DFT results

monoclinic Sr-Pd-Bi compound Sr2Pd2Bi3 [C2/m, no. 12]; PBEsol; volume per atom 26.8 A^3/atom
orthorhombic Cs4Pb2Cl4IBr3 [Amm2, no. 38]; BEEF-vdW; volume per atom 45.0 A^3/atom
tetragonal Ag-Cu-Al compound AgCuAl3 [I4mm, no. 107]; r2SCAN+D4; volume per atom 14.9 A^3/atom
orthorhombic Ti3Ru3IrPt2Sn3 [Imm2, no. 44]; PBEsol; volume per atom 15.5 A^3/atom
Mg4SiGeO8 [P3m1]; HSE06; volume per atom 10.7 A^3/atom
orthorhombic cesium lead iodide dibromide [Cmc2_1, no. 36]; PBEsol; volume per atom 39.9 A^3/atom
monoclinic NbMo4WCN5 [Pm, no. 6]; PBEsol; volume per atom 10.1 A^3/atom
monoclinic sodium chromium fluoride (Na2CrF4) [P2_1/c, no. 14]; PBEsol; volume per atom 12.9 A^3/atom [measured: volume = 12.92 Å³/atom (diffraction)]